Simulation summary

Cd$_{2}$As$_{3}$I (C2/c) by GGA-PBE → calculated E$_{gap}$ 0.71 eV
WSeTe (P$\bar{6}$m2), (0001) in-plane biaxial strain of +1% by HSE06@PBE → calculated E$_{gap}$ 0.93 eV
Bi$_{2}$SbTe$_{3}$ (P3m1) by WC → calculated E$_{gap}$ 0.00 eV
NbBiLi$_{2}$O$_{6}$ (P4/m) by LDA → calculated E$_{gap}$ 0.00 eV
cubic PbTiO3 (Pm-3m), started as Pmmm by GGA-PBE → calculated E$_{gap}$ 1.64 eV
NaBiS$_{2}$ (sodium bismuth sulfide) (Cccm) by PBEsol+D3 → calculated E$_{gap}$ 0.87 eV; vs observed: NaBiS2 (alloy, Fm-3m): band gap 1.4 eV (nanostructure, optical absorption)
Hf$_{4}$Si$_{3}$Ge (Cmmm), cell parameters taken from Ti$_{4}$Si$_{3}$Ge by GGA-PBE → calculated E$_{gap}$ 0.00 eV
rosiaite (lead metaantimonate), (10$\bar{1}$0) in-plane biaxial strain of +0.8% by r2SCAN+rVV10+SOC → calculated E$_{gap}$ 2.44 eV; vs observed: unstrained PbSb2O6 (P-31m): band gap 3.54 eV (powder, UV-vis diffuse reflectance)